Calculated properties

AlGaAs$_{2}$ (space group P3m1, #156)
functional: SevenNet-0 (machine-learned potential)
volume per atom: 23.7 Å3/atom

TaTiPb$_{2}$O$_{6}$ (space group P4/mmm, #123)
functional: GGA-PBE
volume per atom: 13.2 Å3/atom

SnO2 (space group C2221)
functional: GGA-PBE
volume per atom: 23.4 Å3/atom
lab value: SnO2 (P42/mnm): volume = 11.91 Å³/atom (diffraction)

Ti$_{2}$BiLuO$_{6}$ (space group P4/mmm, #123)
functional: r²SCAN
volume per atom: 11.9 Å3/atom

In5AlP6 (space group P-4m2), at 6 GPa
functional: r²SCAN
volume per atom: 23.1 Å3/atom

Cu4S2TeSe (space group P-6m2)
functional: MACE-MPA-0 (machine-learned potential)
volume per atom: 17.0 Å3/atom

Ru$_{2}$MoZrN$_{2}$ (space group P4mm, #99), at a pressure of 8 GPa
functional: DFT-LDA
volume per atom: 11.9 Å3/atom

Ge$_{2}$InGaTe$_{5}$ (space group P3m1, #156), under biaxial strain of -1% in the (0001) plane
functional: rev-vdW-DF2
volume per atom: 28.0 Å3/atom

GeSi$_{5}$ (space group Imm2, #44)
functional: CHGNet 0.3.0 (machine-learned potential)
volume per atom: 21.0 Å3/atom

Pt$_{4}$GeSi (space group P$\bar{6}$m2, #187)
functional: GGA-PBE
volume per atom: 15.6 Å3/atom

NiLiF3 (space group Pm-3m)
functional: MACE-MPA-0 (machine-learned potential)
volume per atom: 12.5 Å3/atom

Al$_{2}$GaIn$_{3}$As$_{6}$ (space group P3m1, #156)
functional: PET-OMAD-S (machine-learned potential)
volume per atom: 25.5 Å3/atom

C15 Ru$_{2}$Th
functional: r2SCAN+rVV10
volume per atom: 18.3 Å3/atom
lab value: volume = 18.67 Å³/atom (diffraction)

Rb$_{2}$Te (space group P6$_{3}$/mmc, #194)
functional: PET-MAD-S 1.6 (machine-learned potential)
volume per atom: 42.1 Å3/atom

Al$_{3}$Ga$_{4}$As$_{7}$ (space group R3m, #160), R3m atomic arrangement with 14% mixed pairs
functional: PET-MAD-S 1.6+D3(BJ) (machine-learned potential)
volume per atom: 22.5 Å3/atom

PbGe3 (space group P-6m2)
functional: GGA-PBEsol
volume per atom: 27.0 Å3/atom

rock salt CdTe
functional: DFT-LDA
volume per atom: 26.6 Å3/atom
lab value: CdTe (F-43m): volume = 34.01 Å³/atom (diffraction)

LaTm (space group P$\bar{6}$m2, #187)
functional: MACE-MPA-0 (machine-learned potential)
volume per atom: 33.8 Å3/atom

LiNbO3-type ZnSnO3 (space group R3c)
functional: r²SCAN
volume per atom: 11.3 Å3/atom

PbCdTe2 (space group P4/mmm)
functional: rVV10
volume per atom: 32.9 Å3/atom

In$_{2}$ScN$_{3}$ (space group Cmc2$_{1}$, #36), -0.5% uniaxial deformation along [001]
functional: r²SCAN
volume per atom: 15.2 Å3/atom

MoHfN$_{2}$ (space group P$\bar{6}$, #174), +2% uniaxial deformation along [0001]
functional: GGA-PBEsol
volume per atom: 11.5 Å3/atom

rock salt HfC (space group Fm$\bar{3}$m, #225)
functional: r²SCAN
volume per atom: 12.4 Å3/atom

Pt$_{6}$GeSi$_{2}$ (space group P31m, #157), at a pressure of 6 GPa
functional: MS2
volume per atom: 14.2 Å3/atom

Sc$_{3}$InO$_{6}$ (space group R3, #146)
functional: SevenNet-l3i5+D3(BJ) (machine-learned potential)
volume per atom: 12.1 Å3/atom

TiHfSiGe (space group Pmm2, #25), at a pressure of 2 GPa
functional: GGA-PBE
volume per atom: 16.7 Å3/atom

Sr2BiNbO6 (space group Amm2)
functional: r2SCAN+rVV10
volume per atom: 22.4 Å3/atom

B$_{2}$NAs (space group P$\bar{6}$m2, #187)
functional: rev-vdW-DF2
volume per atom: 13.4 Å3/atom

MgLaYO4 (space group I4mm), at 4 GPa
functional: MS2
volume per atom: 12.4 Å3/atom

SnPb$_{3}$S$_{2}$Se$_{2}$ (space group Pmmm, #47), -1% uniaxial deformation along [100]
functional: GGA-PBE
volume per atom: 28.0 Å3/atom

Fe$_{2}$Pt (space group C2/m, #12)
functional: GGA-PBE
volume per atom: 13.4 Å3/atom

Ca$_{2}$NH (space group P$\bar{3}$m1, #164)
functional: DFT-LDA
volume per atom: 15.1 Å3/atom
lab value: Ca2NH (Fd-3m): volume = 16.28 Å³/atom (293 K, diffraction)